- FeAl$_5$ (I4/mcm): r2SCAN, from the optical spectrum free-carrier plasma energy 2.64 eV
- Mn$_2$Co$_3$Si (P$\bar{3}$m1): phonons alone in PBEsol, with the spins held in order, at 300 K electron-phonon resistivity ρ$_e$-ph at room temperature 11.66 μΩ cm, electron MFP for e-ph scattering ℓ$_e$-ph(300 K) 19.4 nm
- Cu$_2$VO$_5$ (C2/m): r2SCAN+U (remark: the magnetic order is undecided) largest local moment 0.55 μ_B, magnetization 0.11 T, E(lowest non-FM order) − E(FM) 0.0 meV per magnetic atom
- AuPS$_4$ (P$\bar{1}$): rev-vdW-DF2 cell volume per atom 25.4 Å^3/atom [lab value: volume 26.50 Å³/atom (diffraction)]
- cadmium selenide (P3$_2$21), (10$\bar{1}$0) surface: r2SCAN+rVV10 surface formation energy 0.49 J m⁻²
- Bi2SiO5 (Cmc21), temperature: 300: HSE06 HSE06 κ$_{ph}$(300 K) along the crystallographic c axis from the Peierls–Boltzmann equation 3.08 W/m-K
- plutonium monoantimonide (P4/mmm): r²SCAN (remark: the magnetic order is undecided) net magnetization 0.00 μB/atom [lab value: PuSb (Fm-3m): saturation moment per atom 0.335 μB (magnetization along the easy [100] axis)]
- Mg$_3$Zn$_2$Ga$_3$ (Cmcm): r²SCAN bulk elastic modulus 62 GPa
- HfAu (Pm$\bar{3}$m), (2 1 0) surface: PBEsol surface formation energy 1.82 J m⁻²
- NdVO3 (P21/m): r2SCAN+U with the gap of HSE06, with independent particles imaginary part of the film's refractive index at 365 nm 0.57, film refractive index at 365 nm 1.99
- MgZn$_7$O$_8$ (P3m1): r²SCAN net magnetization 0.00 μB/atom
- Rb$_3$RhF$_6$ (Fm$\bar{3}$m): r2SCAN+rVV10 theoretical density 4.23 g/cm³, E$_{hull}$ (compound itself excluded from the hull) 18 meV per atom, cohesive energy 3.98 eV atom⁻¹
- Tb$_2$SeS (I4$_1$/amd): r2SCAN with the coupling to phonons γ (r2SCAN) 7.74 mJ/(mol K²)
- Sc$_2$TiO$_5$ (Cmc2$_1$): HSE06 calculated min. direct gap 5.02 eV
- NaPrZn$_7$Al (Pmm2): r²SCAN heat of formation -0.19 eV atom⁻¹
- PrNi$_2$Bi$_2$ (P4/nmm), (1 1 2) surface, without spin polarization: r2SCAN+rVV10 surface formation energy 0.96 J m⁻²